First-principles data

Q: What does r2SCAN+rVV10 give for CaInO₂Cl [No. 12]?
A: The volume is 18 Å³ per atom.

Task: estimate the r²SCAN result for Hf5ZrC4N2 [C2/m].
Answer: volume 12 Å³ per atom

Task: estimate the r2SCANh result for BaSnO₂ [No. 14].
Answer: volume 20 Å³ per atom

Q: What does r²SCAN give for Fe₅₃As [No. 155]?
A: The volume is 12 Å³ per atom.

Q: What does HSE06+D3 give for (NH₄)₈(TeBr₅F)(TeBr₆)₃ [No. 99]?
A: The volume is 17 Å³ per atom.

In the lab, CoSn2 (I4/mcm) shows a volume of 18.42 Å³/atom (diffraction).
Task: estimate the r²SCAN result for CoSn₂ [No. 140].
Answer: volume 18 Å³ per atom

Task: estimate the r²SCAN result for BaCu₂Ga [No. 166].
Answer: volume 22 Å³ per atom

Q: What does r2SCAN+rVV10 give for MgHg2Te3 [Cc]?
A: The volume is 34 Å³ per atom.

Q: What does r²SCAN give for V4BC2 [Cmcm]?
A: The volume is 10 Å³ per atom.

Q: What does r²SCAN give for TiGe53 [F-43m]?
A: The volume is 23 Å³ per atom.

Q: What does r2SCAN+rVV10 give for In₃Te₂ [No. 129]?
A: The volume is 29 Å³ per atom.

Task: estimate the r²SCAN result for ordered W₀.₅Mo₀.₅ [No. 227].
Answer: volume 16 Å³ per atom

Task: estimate the r2SCAN+rVV10 result for Ba₃Bi₂Te₂S₄ [No. 166].
Answer: volume 32 Å³ per atom

Task: estimate the r2SCAN+rVV10 result for U₃NbC₄ [No. 221].
Answer: volume 14 Å³ per atom

Task: estimate the r²SCAN result for WCr₄₇C₄₈ [No. 189].
Answer: volume 8 Å³ per atom

Q: What does optB86b-vdW give for chalcopyrite LiAlTe₂?
A: The volume is 30 Å³ per atom.

Task: estimate the GGA-PBEsol result for Zr₂GeTe [No. 194].
Answer: volume 22 Å³ per atom

Q: What does r²SCAN give for TaS₄ [No. 124]?
A: The volume is 19 Å³ per atom.

Q: What does r²SCAN give for LiIr₂Zn₄ [No. 139]?
A: The volume is 15 Å³ per atom.

Task: estimate the HSE result for BiInSe [Pnma].
Answer: volume 32 Å³ per atom

Q: What does r²SCAN give for CaBi₂O₄ [No. 12]?
A: The volume is 17 Å³ per atom.

Q: What does r²SCAN give for BaPd₅Si₁₂ [No. 12]?
A: The volume is 17 Å³ per atom.

Task: estimate the r²SCAN result for LaZnSn [No. 194].
Answer: volume 26 Å³ per atom

When ScNiB4 (Pbam) is measured, the volume is 8.84 Å³/atom (diffraction).
Q: What does r²SCAN give for ScNiB₄ [No. 55]?
A: The volume is 9 Å³ per atom.